cubic MgCaGe (space group F-43m) was studied in DFT-PBEsol, where its lowest Γ-point phonon frequency excluding acoustic modes (imaginary reported as negative) equals 209.0 cm^-1 and its birefringence (n_e − n_o) equals 0.000.

Ti5NbN6 (space group P-3m1) was studied in GFN1-xTB (tight binding), where its lowest Γ-point phonon frequency excluding acoustic modes (imaginary reported as negative) equals 72.83 cm^-1.

Within DFT-PBEsol, trigonal GaInP2 (space group P3m1) (biaxial ε_∥ = +0.8%, (0001) plane) (remark: doubtful: the pseudopotential, basis or grid may have caused an error) is found to have a lowest Γ-point phonon frequency excluding acoustic modes (imaginary reported as negative) of 60.32 cm^-1.

rhombohedral LiHTa2O6 (space group R3) was studied in DFT-PBE, where its lowest Γ-point phonon frequency excluding acoustic modes (imaginary reported as negative) equals -1435 cm^-1.

tetragonal TiLuSi (space group P4/nmm) was studied in MACE-MPA-0 (machine-learned potential), where its lowest Γ-point phonon frequency excluding acoustic modes (imaginary reported as negative) equals 81.86 cm^-1.

Within DFT-PBE, CrVO4-type PVO4 (space group Cmcm) (remark: not the ground state) is found to have a lowest Γ-point phonon frequency excluding acoustic modes (imaginary reported as negative) of 185.0 cm^-1.

Within PET-MAD-S 1.6 (machine-learned potential), trigonal ZnMgO2 (space group P-3m1) (uniaxial strain ε = +2.4% along [11-20]) is found to have a lowest Γ-point phonon frequency excluding acoustic modes (imaginary reported as negative) of 81.10 cm^-1.

Within MACE-MPA-0 (machine-learned potential), tetragonal AlScLu2O6 (space group P4/mmm) is found to have a lowest Γ-point phonon frequency excluding acoustic modes (imaginary reported as negative) of -264.8 cm^-1.

tetragonal SnSrLi2S4 (space group I-42m) (external pressure of 2 GPa) was studied in DFT (r2SCAN), where its lowest Γ-point phonon frequency excluding acoustic modes (imaginary reported as negative) equals 102.8 cm^-1, its average high-frequency dielectric constant equals 4.789, its orientationally averaged refractive index in the long-wavelength limit equals 2.188 and its birefringence (n_e − n_o) equals -0.035.

cubic GaTiLa2S6 (space group Fm-3m) was studied in SevenNet-l3i5 (machine-learned potential), where its lowest Γ-point phonon frequency excluding acoustic modes (imaginary reported as negative) equals -167.0 cm^-1.

Within PBE+D3(BJ), tetragonal BiOBr is found to have a lowest Γ-point phonon frequency excluding acoustic modes (imaginary reported as negative) of 64.24 cm^-1, an average high-frequency dielectric constant of 6.729, an orientationally averaged refractive index in the long-wavelength limit of 2.594 and a birefringence (n_e − n_o) of -0.382. In experiments on BiOBr (layered BiOBr, P4/nmm), the refractive index is 2.2 (nanostructure, at 1550 nm, in the basal plane, spectral ellipsometry).

TaCoAl10 (space group R-3) was studied in PET-OMat-S (machine-learned potential), where its lowest Γ-point phonon frequency excluding acoustic modes (imaginary reported as negative) equals 97.12 cm^-1.

AuGaSe2 (space group P3m1) was studied in MACE-MPA-0 (machine-learned potential), where its lowest Γ-point phonon frequency excluding acoustic modes (imaginary reported as negative) equals 26.42 cm^-1.

tetragonal WSO6 (space group P4/mmm) was studied in PET-OMat-S (machine-learned potential), where its lowest Γ-point phonon frequency excluding acoustic modes (imaginary reported as negative) equals -727.6 cm^-1.

Within DFT-PBE, tetragonal NiSnPF (space group P4/mmm) is found to have a lowest Γ-point phonon frequency excluding acoustic modes (imaginary reported as negative) of -103.0 cm^-1.

orthorhombic GeSi3 (space group Fmm2) (uniaxial strain ε = -1.5% along [001]) was studied in DFT-PBE, where its lowest Γ-point phonon frequency excluding acoustic modes (imaginary reported as negative) equals 123.5 cm^-1.

Within DFT-PBEsol, hexagonal Al5C3N (space group P63/mmc) (uniaxial strain ε = -1% along [0001]) is found to have a lowest Γ-point phonon frequency excluding acoustic modes (imaginary reported as negative) of 87.86 cm^-1, an average high-frequency dielectric constant of 7.240, an orientationally averaged refractive index in the long-wavelength limit of 2.691 and a birefringence (n_e − n_o) of 0.143.

Within MACE-MPA-0 (machine-learned potential), orthorhombic Ru2SrBaO6 (space group Imm2) is found to have a lowest Γ-point phonon frequency excluding acoustic modes (imaginary reported as negative) of -30.99 cm^-1.

rhombohedral In5P2As2Sb (space group R3m) was studied in MACE-MPA-0+D3(BJ) (machine-learned potential), where its lowest Γ-point phonon frequency excluding acoustic modes (imaginary reported as negative) equals 25.27 cm^-1.

Within DFT-PBE, a two-dimensional (2D) nanosheet of MoSeTe (uniaxially strained by -3% along a shortest lattice vector) is found to have a lowest Γ-point phonon frequency excluding acoustic modes (imaginary reported as negative) of 133.1 cm^-1.

rhombohedral CdMgSTe (space group R3m) was studied in DFT-PBE, where its lowest Γ-point phonon frequency excluding acoustic modes (imaginary reported as negative) equals 53.12 cm^-1.

Within DFT-PBEsol, tetragonal TiBaO3 is found to have a lowest Γ-point phonon frequency excluding acoustic modes (imaginary reported as negative) of -118.6 cm^-1, an average high-frequency dielectric constant of 6.206, an orientationally averaged refractive index in the long-wavelength limit of 2.491 and a birefringence (n_e − n_o) of -0.158. Experimentally, it has an electronic permittivity of 5.76 (approximate, square of visible refractive index 2.4), a refractive index of 2.4 (perovskite) and a size of the birefringence of 0.097 (single crystal, at 450 nm).

Mn3NiSb3As5 (space group Pm) was studied in PET-OMat-S (machine-learned potential) (remark: not the ground state), where its lowest Γ-point phonon frequency excluding acoustic modes (imaginary reported as negative) equals 54.88 cm^-1.

NaCl-type SrSe (uniaxial strain ε = -1.2% along [001]) was studied in DFT-PBEsol, where its lowest Γ-point phonon frequency excluding acoustic modes (imaginary reported as negative) equals 134.2 cm^-1, its average high-frequency dielectric constant equals 5.427, its orientationally averaged refractive index in the long-wavelength limit equals 2.330 and its birefringence (n_e − n_o) equals 0.007. Measurements on unstrained SrSe (Fm-3m) find an electronic permittivity of 4.24 and a refractive index of 2.22 (at 589 nm).

hcp Os (biaxial ε_∥ = +1.5%, (0001) plane) was studied in PET-OMat-S (machine-learned potential), where its lowest Γ-point phonon frequency excluding acoustic modes (imaginary reported as negative) equals 157.6 cm^-1.

orthorhombic In2GaAsSb2 (space group Imm2) was studied in PET-OMat-S (machine-learned potential), where its lowest Γ-point phonon frequency excluding acoustic modes (imaginary reported as negative) equals 41.83 cm^-1.

orthorhombic Sn2ZrGeO8 (space group Cmm2) was studied in SevenNet-0 (machine-learned potential), where its lowest Γ-point phonon frequency excluding acoustic modes (imaginary reported as negative) equals 109.6 cm^-1.

Within RPBE+D3, 4H-SiC is found to have a lowest Γ-point phonon frequency excluding acoustic modes (imaginary reported as negative) of 191.5 cm^-1.

Within PBEsol+U, MgInAlO4 (space group R3m) is found to have a lowest Γ-point phonon frequency excluding acoustic modes (imaginary reported as negative) of 117.6 cm^-1.

tetragonal NiNa2O2 (space group I4/mmm) was studied in MACE-MPA-0 (machine-learned potential) (remark: not the ground state), where its lowest Γ-point phonon frequency excluding acoustic modes (imaginary reported as negative) equals 131.6 cm^-1.

Within SevenNet-0 (machine-learned potential), cubic CdCuMg2 (space group Fm-3m) is found to have a lowest Γ-point phonon frequency excluding acoustic modes (imaginary reported as negative) of 61.27 cm^-1.

ScBi2TiO6 (space group R3) was studied in PET-OMat-S (machine-learned potential), where its lowest Γ-point phonon frequency excluding acoustic modes (imaginary reported as negative) equals 47.58 cm^-1.